Within LDA, TlScCdF6 (P312) (remark: doubtful: it relaxed to a cell whose proportions differ from the given one's by over 8%) is found to have a reciprocal of the direction-averaged inverse hole effective mass of 1.656 m0.
Within GGA-PBEsol, HgMg3S4 (P-4m2) is found to have a directionally averaged long-wavelength refractive index of 2.260.
Within r²SCAN, In2CuO4 (P4/ncc) (remark: not the ground state; without LO-TO splitting) is found to have a highest Γ-point phonon frequency of 603 cm⁻¹.
defect chalcopyrite MnGa2Se4 (-3.6% (001) biaxial strain) was studied in B3LYP (remark: without LO-TO splitting), where its highest Γ-point phonon frequency equals 245 cm⁻¹. Measurements on unstrained MnGa2Se4 (I-4) find a highest zone-centre phonon of 255.3 cm⁻¹ (single crystal, 295 K, polarised Raman).
Within r²SCAN, TiGe (P-6m2) (in the unit cell of SnGe) is found to have a mean nearest-neighbor separation of 2.523 angstrom and an average Ti-site bond length (4 nearest neighbors) of 2.611 angstrom.
BaSnTe2 (R-3m) was studied in mBEEF (remark: doubtful), where its reciprocal of the direction-averaged inverse hole effective mass equals 0.386 m0.
InGaAlVAs4 (Pm) (uniaxially strained by +0.8% along [100]) was studied in SevenNet-0 (machine-learned potential), where its frequency of the lowest Γ-point optical mode (negative values denote imaginary frequencies) equals 42.33 cm⁻¹.
GeSiO4 (Cmmm) (+0.8% (010) biaxial strain) was studied in WC, where its atomic volume equals 8.8 Å3/atom.
RuAl2 (Fm-3m) was studied in LDA (remark: without LO-TO splitting), where its highest Γ-point phonon frequency equals 331 cm⁻¹.
Y3Zn2Ga (C2/m) was studied in r²SCAN, where its atomic volume equals 22.7 Å3/atom.
Pt3Pd2Cu (P-3m1) was studied in r²SCAN+SOC, where its formation energy from the elements equals -0.08 eV per atom.
stibnite-type Bi2S3 (uniaxially strained by -0.8% along [001]) was studied in HSE06+D3(BJ), where its atomic volume equals 23.5 Å3/atom. In the lab, unstrained Bi2S3 (Pnma) shows a volume of 25.11 Å³/atom (diffraction).
AlGaTe3 (Cc) (-1% (100) biaxial strain) was studied in HSE (remark: without LO-TO splitting), where its highest Γ-point phonon frequency equals 345 cm⁻¹.
CaMnAgGe2 (F222) was studied in r²SCAN+rVV10, where its net spin moment equals 0.81 μB/atom.
Within r²SCAN, Ca2Cu3 (P-3m1) is found to have an a-axis lattice constant of 4.118 angstrom, a lattice parameter c of 8.051 angstrom, a volumetric mass density of 3.803 g/cm^3 and a mean nearest-neighbor separation of 2.575 angstrom.
TaRu2 (P63/mmc) was studied in GGA-PBEsol, where its stiffness matrix element C33 equals 516.4 GPa, its stiffness matrix element C44 equals 73.99 GPa, its Poisson's ratio (Voigt–Reuss–Hill average) equals 0.384, its polycrystalline P-wave velocity equals 5.129 km s⁻¹, its v_t (polycrystal) equals 2.223 km s⁻¹ and its Debye temperature from elastic wave velocities equals 304.6 K.
Within PET-MAD-S 1.6 (machine-learned potential), TiWAlC (P-3m1) is found to have a stiffness matrix element C44 of 134.8 GPa, a Poisson's ratio (Voigt–Reuss–Hill average) of 0.208, a polycrystalline P-wave velocity of 6.091 km s⁻¹, a v_t (polycrystal) of 3.697 km s⁻¹ and a Debye temperature from elastic wave velocities of 509.7 K.
Cu2B2S3Se (C2) (+2% (001) biaxial strain) was studied in r²SCAN, where its calculated direct gap E_g,dir equals 1.857 eV.
Within GGA-PBEsol, Ru5Ge (P2/m) (+2% uniaxial strain along [010], other dimensions held) (remark: doubtful: it relaxed to a cell whose proportions differ from the given one's by over 8%; without LO-TO splitting) is found to have a highest Γ-point phonon frequency of 241 cm⁻¹.
Within rVV10, Ge3S4Te2 (P-3m1) is found to have an atomic volume of 23.4 Å3/atom.
Ca2CdTe2S (Immm) was studied in optB88-vdW, where its reciprocal of the direction-averaged inverse hole effective mass equals 0.493 m0.
Within GGA-PBEsol, Li2Sc2STe3 (C2) is found to have an average electron effective mass of 1.10 m0.
Within PET-OMat-S (machine-learned potential), AlBN2 (Pmc2_1) is found to have a lattice thermal conductivity at 300 K, averaged over x, y and z of 48.69 W/mK and an average κ_L at 300 K (isotopically pure) of 49.43 W/mK.
Ag2CuSbTe4 (I-42m) was studied in GGA-PBEsol, where its atomic volume equals 30.3 Å3/atom.